PBE+D3(BJ) run on Sr₃As₄ [Fdd2] finished: calculated smallest direct gap = 0.800 eV
r²SCAN+rVV10 run on PbAs₂Se₂Te₂ [R3̄m], sheet, 2L finished: calculated smallest direct gap = 0.613 eV
GGA-PBEsol run on NaNCO [R3m], (112̄0) surface, t_film = 3.5 Å finished: calculated smallest direct gap = 5.082 eV
HSEsol run on LaCuO₂, (11-20) film, approximately 8 Å thick, with In on the outermost La sites finished: calculated smallest direct gap = 2.707 eV
HSE06@PBE run on WZ InP, (101̄0) surface, t_film = 7.3 Å finished: calculated smallest direct gap = 1.742 eV [observed: InP (P63mc): band gap = 1.42 eV (nanostructure, 300 K, photoluminescence)]
HSE06+D3(BJ)-ATM run on CdHgSTe [R3m], (11-20) surface, 8.9 Å film finished: calculated smallest direct gap = 1.707 eV
HSE06@PBE run on α-cristobalite SiO₂, (001) surface, t_film = 5.3 Å finished: calculated smallest direct gap = 5.146 eV [observed: bulk SiO2 (P42/mnm): optical gap = 8.75 eV (single crystal, 290 K, optical absorption threshold)]
HSE06@PBE run on rock-salt MgSe [Fm3̄m], (001) surface, t_film = 16.3 Å finished: calculated smallest direct gap = 3.014 eV [observed: bulk MgSe (zincblende, F-43m): band gap = 4.0 eV]
HSE06@PBE run on BiInS₃ [P2₁/m], (010) surface, t_film = 3.9 Å finished: calculated smallest direct gap = 3.098 eV [observed: BiInS3 (Pnma): band gap = 1.3 eV (film, 500 nm, optical absorption)]
HSE06@PBE run on rutile GeO₂ [P4₂/mnm], (100) surface, t_film = 11.2 Å finished: calculated smallest direct gap = 3.501 eV [observed: bulk GeO2 (rutile, P42/mnm): band gap = 4.68 eV (10 K, optical absorption)]
HSE06@PBE run on WMoO₆ [Amm2] finished: calculated smallest direct gap = 2.514 eV
DFT-LDA run on HfSSe [P3m1] finished: calculated smallest direct gap = 1.420 eV